When Ag2 O4 Si1 Zn1 (Pc, #7) (ε_[001] = +1%, uniaxial) is calculated with HSE12, the computed minimum direct band gap is 2.823 eV, the energy relative to the unstrained structure is 0.293 meV atom⁻¹ and the applied uniaxial stress (σ > 0 for tension) is 0.750 GPa.

We ran HISS on Ag1 In1 Se4 Zn2 (I-42m, #121) (cell parameters taken from AgZn2InS4) and found that its computed minimum direct band gap is 2.398 eV.

When B4 Ga3 P7 (I-4m2, #119) (at a pressure of 6 GPa) is calculated with DD-r2SCANH, the computed minimum direct band gap is 1.014 eV.

Experiment gives As2 In3 P1 (alloy, F-43m) a band gap of 0.7 eV (0 K, transmission edge and photoluminescence). We ran PBEsol0 on As2 In3 P1 (I-4m2, #119) and found that its computed minimum direct band gap is 0.992 eV.

When rhombohedral MoS2 (+3% [11-20] uniaxial strain, lateral dimensions fixed) is calculated with r2SCAN+D3(BJ), the computed minimum direct band gap is 1.629 eV.

When Mg1 Pb3 S5 Sn1 (R3m, #160) (-3.6% [0001] uniaxial strain, lateral dimensions fixed) is calculated with r2SCAN meta-GGA, the computed minimum direct band gap is 0.409 eV.

We ran HSE12 on Cd5 Mg1 Te7 Zn1 (Cm, #8) (at a pressure of 3 GPa) and found that its computed minimum direct band gap is 2.313 eV.

We ran M06-SX on In1 N4 Sc1 Y2 (Pmmm, #47) and found that its computed minimum direct band gap is 2.040 eV.

When Ca4 Pb1 Te5 (I4/mmm, #139) (at a pressure of 0.5 GPa) is calculated with HSE06 hybrid DFT, the computed minimum direct band gap is 1.712 eV.

When Ga4 Ge3 O14 Si1 (R-3m, #166) is calculated with r2SCAN meta-GGA, the computed minimum direct band gap is 1.746 eV.

When B (amorphous) is measured, the smallest direct gap is 2.08 eV (298 K, onset of direct absorption, tentative assignment, 0.37 um film, optical absorption). When α-B (R-3m, #166) (ε_[11-20] = +1.5%, uniaxial) is calculated with DFT-LDA, the computed minimum direct band gap is 1.973 eV.

We ran sX-LDA on Ge3 Si7 (Imm2, #44) (ε_[010] = +1%, uniaxial) and found that its computed minimum direct band gap is 0.600 eV.

When B1 Mg3 N3 (P4/mmm, #123) is calculated with HSE06 hybrid DFT, the computed minimum direct band gap is 1.519 eV.

When Cu2 In4 P1 S4 Sb1 (C222, #21) is calculated with N12-SX, the computed minimum direct band gap is 0.601 eV.

We ran HSE06 hybrid DFT on Br3 Cl1 K1 O1 V1 (P1, #1) (under biaxial strain of -0.75% in the (001) plane) and found that its computed minimum direct band gap is 2.075 eV.

In experiments on Al1 Ga2 N3 (alloy, P63mc), the band gap is 4.09 eV (film, photoluminescence peak). When Al1 Ga2 N3 (P3m1, #156) (ε_[0001] = +1%, uniaxial) is calculated with HSE06 hybrid DFT, the computed minimum direct band gap is 3.547 eV.

When Cd3 In2 O6 (R3m, #160) is calculated with DD-r2SCANH, the computed minimum direct band gap is 1.823 eV.

When Bi2 Ru3 Ti2 (R3m, #160) is calculated with HSE06 hybrid DFT, the computed minimum direct band gap is 0.938 eV.

We ran vdW-DF2 on In1 N4 Sc2 Y1 (P4mm, #99) and found that its computed minimum direct band gap is 0.495 eV.

When Ruddlesden-Popper Sr2TiO4 (I4/mmm) (+2.4% shear strain between [110] and [001]) is calculated with DD-r2SCANH, the computed minimum direct band gap is 4.441 eV.

When Al5 As4 In2 P3 (R3m, #160) (under biaxial strain of +0.5% in the (0001) plane) is calculated with HSE06 hybrid DFT, the computed minimum direct band gap is 1.936 eV.

We ran HSE12s+SOC on Cu2 Hf1 S4 Zn1 (I-42m, #121) ((001)-plane biaxial strain: +1.6%, cell clamped out of plane) and found that its computed minimum direct band gap is 2.491 eV.

When As2 B3 Sb1 (I-4m2, #119) ((001)-plane biaxial strain: +2%, cell clamped out of plane) is calculated with evGW0@r2SCAN, the computed minimum direct band gap is 1.481 eV.

We ran M08-SO on Ag2 Cl6 Zr1 (R-3, #148) (under biaxial strain of -2% in the (0001) plane) and found that its computed minimum direct band gap is 6.993 eV.

When Al1 P1 (F-43m) is measured, the smallest direct gap is 3.62 eV (experimental value from Madelung's handbook). We ran DFT (PBEsol) on Al1 P1 (P42/mnm, #136) and found that its computed minimum direct band gap is 1.742 eV.

When Al2 Ga1 P3 (P3m1, #156) (under biaxial strain of -2.4% in the (0001) plane) is calculated with HSE06 hybrid DFT, the computed minimum direct band gap is 3.347 eV.

We ran SCAN0 on MgBeGe2P4 (I-4) (+2% biaxial strain in the (110) plane, other dimensions held) and found that its computed minimum direct band gap is 2.759 eV.

We ran LAK on Ge1 N4 Si1 Zn2 (I-42m, #121) (ε_[001] = -1%, uniaxial) and found that its computed minimum direct band gap is 2.698 eV.

We ran rSCAN on Al1 As1 Ga2 P2 (Imm2, #44) (under biaxial strain of +3% in the (010) plane) and found that its computed minimum direct band gap is 1.640 eV.

When Al1 Ga2 In1 Se3 Te1 (Cm, #8) (under biaxial strain of -0.8% in the (100) plane) is calculated with rVV10, the computed minimum direct band gap is 0.388 eV.

We ran HSE06 hybrid DFT on Mo1 N2 Zn1 (P63mc, #186) (remark: doubtful) and found that its computed minimum direct band gap is 2.034 eV.

When Al1 S1 (P63/mmc, #194) is calculated with HSE06+D3, the computed minimum direct band gap is 3.260 eV.